Calculated properties

crystal & space group & system & method & remark & result & measured \\
\hline
Cd$_2$PbSe$_4$Zn & Pm & - & r2SCAN & without LO-TO splitting & highest zone-center phonon 213 cm⁻¹ & - \\
CdMgSe$_2$Te$_4$Zn$_4$ & C222 & - & optB86b-vdW & - & electron effective mass 0.09 electron masses & - \\
SrCoZn6 & P4/mmm & - & r2SCAN+rVV10 & - & density of states within about 0.2 eV of the Fermi level 0.453 states/eV per atom; spin polarisation near the Fermi level -7.84 %; largest spin moment on one atom 1.675 μB & - \\
GaLaSe$_2$ & Pm & - & r2SCAN & - & volume 25.0 Å³ per atom & - \\
Ba$_4$CuFeO$_6$ & C2/m & - & r2SCAN+rVV10 & - & volume 17.3 Å³ per atom & - \\
Co2B & I4/mcm & at 8 GPa & r2SCAN & - & density of states within about 0.2 eV of the Fermi level 0.496 states/eV per atom; spin polarisation near the Fermi level -50.94 %; largest spin moment on one atom 1.411 μB & Co2B (I4/mcm) at ambient pressure: ordered moment = 0.81 μB (single crystal, for Co, magnetometry) \\
GeK$_3$Se$_3$ & C2/m & (010) in-plane biaxial strain of -3.6%, no out-of-plane cell relaxation & GW (G0W0@r2SCAN) & - & calculated smallest direct gap 3.878 eV & - \\
Ba$_2$O$_6$RuSc & Fm-3m & - & WC & not the ground state & calculated band gap 0.00 eV & - \\